Crystal  Symmetry  Functional  Remark  Result  measured
Ca$_{2}$PbH$_{6}$  P$\bar{3}$m1, trigonal  SevenNet-0 (machine-learned potential)  -  elastic constant C44 23.65 GPa  -
Ta$_{2}$NbN$_{3}$  P$\bar{6}$, hexagonal  MACE-MPA-0 (machine-learned potential)  -  elastic constant C44 96.00 GPa; Poisson's ratio (Hill average) 0.374; longitudinal speed of sound in a polycrystal 6.389 km/s; transverse speed of sound in a polycrystal 2.864 km/s; elastic Debye temperature 428.0 K  -
RuCrN$_{2}$  P3m1, trigonal  PET-OMat-S (machine-learned potential)  -  elastic constant C44 30.07 GPa; Poisson's ratio (Hill average) 0.424; longitudinal speed of sound in a polycrystal 6.100 km/s; transverse speed of sound in a polycrystal 2.216 km/s; elastic Debye temperature 336.4 K  -
SnSi$_{5}$  P3m1, trigonal  DFT-LDA  -  elastic constant C44 49.39 GPa; Poisson's ratio (Hill average) 0.235; Vickers hardness (empirical estimate) 8.119 GPa; longitudinal speed of sound in a polycrystal 6.827 km/s; transverse speed of sound in a polycrystal 4.019 km/s; elastic Debye temperature 476.6 K  -
Ti2TaNbRu4  P4/mmm  PET-OMat-S (machine-learned potential)  -  elastic constant C44 79.35 GPa  -
InGa2P3  P3m1  PET-OMAD-S (machine-learned potential)  -  elastic constant C44 31.88 GPa; Poisson's ratio (Hill average) 0.282; Vickers hardness (empirical estimate) 5.527 GPa; longitudinal speed of sound in a polycrystal 5.239 km/s; transverse speed of sound in a polycrystal 2.885 km/s; elastic Debye temperature 342.4 K  -
cubic perovskite CsCdCl$_{3}$  -  MS2  -  elastic constant C44 14.08 GPa; Poisson's ratio (Hill average) 0.296; longitudinal speed of sound in a polycrystal 3.737 km/s; transverse speed of sound in a polycrystal 2.012 km/s; elastic Debye temperature 217.2 K  -
InGa$_{2}$AlS$_{6}$  R3, rhombohedral  SevenNet-l3i5 (machine-learned potential)  -  elastic constant C44 8.26 GPa; Poisson's ratio (Hill average) 0.399; longitudinal speed of sound in a polycrystal 4.863 km/s; transverse speed of sound in a polycrystal 1.991 km/s; elastic Debye temperature 249.2 K  -
Co$_{3}$Pt$_{2}$Pd  P4/mmm, tetragonal  SevenNet-l3i5 (machine-learned potential)  -  elastic constant C44 98.65 GPa  -
Hf2TaC3  P-3m1  PET-OMAD-S (machine-learned potential)  -  elastic constant C44 207.5 GPa; Poisson's ratio (Hill average) 0.223; longitudinal speed of sound in a polycrystal 5.995 km/s; transverse speed of sound in a polycrystal 3.580 km/s; elastic Debye temperature 519.1 K  -
Rh$_{3}$PtNi$_{2}$Al$_{6}$  P4mm, tetragonal  PET-OMat-S (machine-learned potential)  -  elastic constant C44 102.6 GPa; Poisson's ratio (Hill average) 0.325; longitudinal speed of sound in a polycrystal 5.743 km/s; transverse speed of sound in a polycrystal 2.922 km/s; elastic Debye temperature 412.1 K  -
CsLaO2  P4mm  MACE-MPA-0 (machine-learned potential)  doubtful: it relaxed to a cell whose proportions differ from the given one's by over 8%  elastic constant C44 12.34 GPa; Poisson's ratio (Hill average) 0.342  -
B2 CoAl  Pm-3m  DFT-LDA  -  elastic constant C44 161.0 GPa; Poisson's ratio (Hill average) 0.251; longitudinal speed of sound in a polycrystal 7.597 km/s; transverse speed of sound in a polycrystal 4.381 km/s; elastic Debye temperature 653.5 K  Debye temperature = 630 K (calorimetric, adiabatic low-temperature calorimetry)
K$_{3}$Cl$_{2}$Br  I4/mmm, tetragonal  PET-OMAD-S (machine-learned potential)  -  elastic constant C44 5.56 GPa; Poisson's ratio (Hill average) 0.276; longitudinal speed of sound in a polycrystal 3.510 km/s; transverse speed of sound in a polycrystal 1.951 km/s; elastic Debye temperature 203.6 K  -
MnFe$_{2}$Co$_{9}$  P4/mmm, tetragonal  PET-OMat-S (machine-learned potential)  -  elastic constant C44 122.7 GPa  -
CdZn$_{4}$O$_{5}$  R3m, rhombohedral  MACE-MPA-0 (machine-learned potential)  -  elastic constant C44 26.58 GPa; Poisson's ratio (Hill average) 0.367; longitudinal speed of sound in a polycrystal 5.309 km/s; transverse speed of sound in a polycrystal 2.433 km/s; elastic Debye temperature 345.0 K  -
In3Ga2AsN6  P3m1  GFN1-xTB (tight binding)  -  elastic constant C44 25.67 GPa  -
beta-MoSi2  P6222  DFT (PBEsol)  -  elastic constant C44 148.6 GPa; Poisson's ratio (Hill average) 0.210; longitudinal speed of sound in a polycrystal 8.254 km/s; transverse speed of sound in a polycrystal 5.002 km/s; elastic Debye temperature 696.0 K  MoSi2 (I4/mmm): Poisson's ratio = 0.15 (single crystal, ultrasonic pulse echo at room temperature), Debye temperature = 759 K (single crystal, from elastic constants, from pulse-echo elastic constants at room temperature)
RhPtAl$_{2}$  P4/mmm, tetragonal  DFT (PBE)  -  elastic constant C44 89.58 GPa; Drude plasma energy (mean over directions) 6.282 eV; Drude plasma energy (in the basal plane) 7.067 eV; Drude plasma energy (along c) 4.302 eV; resistivity times mean free path, ρλ (mean over directions) 9.832 10⁻¹⁶ Ω m²; resistivity times mean free path, ρλ (in the basal plane) 7.589 10⁻¹⁶ Ω m²  -
Al2NP  P-4m2  r2SCAN meta-GGA  -  elastic constant C44 97.34 GPa; Poisson's ratio (Hill average) 0.262; Vickers hardness (empirical estimate) 11.11 GPa; longitudinal speed of sound in a polycrystal 9.062 km/s; transverse speed of sound in a polycrystal 5.149 km/s; elastic Debye temperature 694.1 K  -
CoPt$_{2}$Cu$_{2}$  R3m, rhombohedral  EAM (force field)  -  elastic constant C44 44.71 GPa  -
lonsdaleite-type Sn  -  r2SCAN meta-GGA  -  elastic constant C44 20.74 GPa; Poisson's ratio (Hill average) 0.256; Vickers hardness (empirical estimate) 3.852 GPa; longitudinal speed of sound in a polycrystal 3.732 km/s; transverse speed of sound in a polycrystal 2.139 km/s; elastic Debye temperature 215.5 K  Sn (I41/amd): Poisson's ratio = 0.342, Vickers hardness = 7.2 kgf/mm² (polycrystal, 99.8% Sn, cast), longitudinal speed of sound = 3.32 km/s (298 K), transverse speed of sound = 1670 m/s (298 K, rolled); Sn (phase not stated): Debye temperature = 200 K (metallic tin)
Al3Ni  Pm-3m  PBE+SOC  -  elastic constant C44 26.03 GPa; Poisson's ratio (Hill average) 0.354; longitudinal speed of sound in a polycrystal 6.236 km/s; transverse speed of sound in a polycrystal 2.967 km/s; elastic Debye temperature 410.0 K  -
Fe$_{5}$Co$_{4}$Pt  P4/mmm, tetragonal  SevenNet-0 (machine-learned potential)  doubtful: it relaxed to a cell whose proportions differ from the given one's by over 8%  elastic constant C44 79.88 GPa; Poisson's ratio (Hill average) 0.293; longitudinal speed of sound in a polycrystal 3.995 km/s; transverse speed of sound in a polycrystal 2.162 km/s; elastic Debye temperature 315.7 K  -
MgHgZnO$_{3}$  P3m1, trigonal  r2SCAN meta-GGA  -  elastic constant C44 14.27 GPa  -
ScAlN$_{2}$  R$\bar{3}$m, rhombohedral  PET-MAD-S 1.6 (machine-learned potential)  -  elastic constant C44 159.4 GPa; Poisson's ratio (Hill average) 0.189; longitudinal speed of sound in a polycrystal 10.27 km/s; transverse speed of sound in a polycrystal 6.359 km/s; elastic Debye temperature 977.3 K  -
ZnPtAs2  R3m  PET-MAD-S 1.6 (machine-learned potential)  -  elastic constant C44 7.93 GPa; Poisson's ratio (Hill average) 0.431; longitudinal speed of sound in a polycrystal 3.466 km/s; transverse speed of sound in a polycrystal 1.203 km/s; elastic Debye temperature 145.6 K  -
MgHfAgTl  F$\bar{4}$3m, cubic  DFT (PBE)  -  elastic constant C44 40.15 GPa; Poisson's ratio (Hill average) 0.326; longitudinal speed of sound in a polycrystal 3.439 km/s; transverse speed of sound in a polycrystal 1.747 km/s; elastic Debye temperature 211.3 K  -
KLaZr$_{2}$O$_{6}$  P4/mmm, tetragonal  SevenNet-0 (machine-learned potential)  -  elastic constant C44 63.11 GPa; Poisson's ratio (Hill average) 0.290; longitudinal speed of sound in a polycrystal 7.120 km/s; transverse speed of sound in a polycrystal 3.873 km/s; elastic Debye temperature 526.4 K  -
In$_{2}$PAs  R3m, rhombohedral  DFT (PBE)  -  elastic constant C44 24.42 GPa; Poisson's ratio (Hill average) 0.284; Vickers hardness (empirical estimate) 4.069 GPa; longitudinal speed of sound in a polycrystal 4.239 km/s; transverse speed of sound in a polycrystal 2.327 km/s; elastic Debye temperature 254.4 K  -
CdHgZnSe3  P3m1  Stillinger-Weber (force field)  -  elastic constant C44 19.77 GPa; Poisson's ratio (Hill average) 0.310; longitudinal speed of sound in a polycrystal 3.716 km/s; transverse speed of sound in a polycrystal 1.950 km/s; elastic Debye temperature 219.1 K  -
GaAl$_{3}$O$_{6}$  R$\bar{3}$, rhombohedral  SevenNet-l3i5 (machine-learned potential)  -  elastic constant C44 77.20 GPa; Poisson's ratio (Hill average) 0.245; longitudinal speed of sound in a polycrystal 8.666 km/s; transverse speed of sound in a polycrystal 5.037 km/s; elastic Debye temperature 783.5 K  -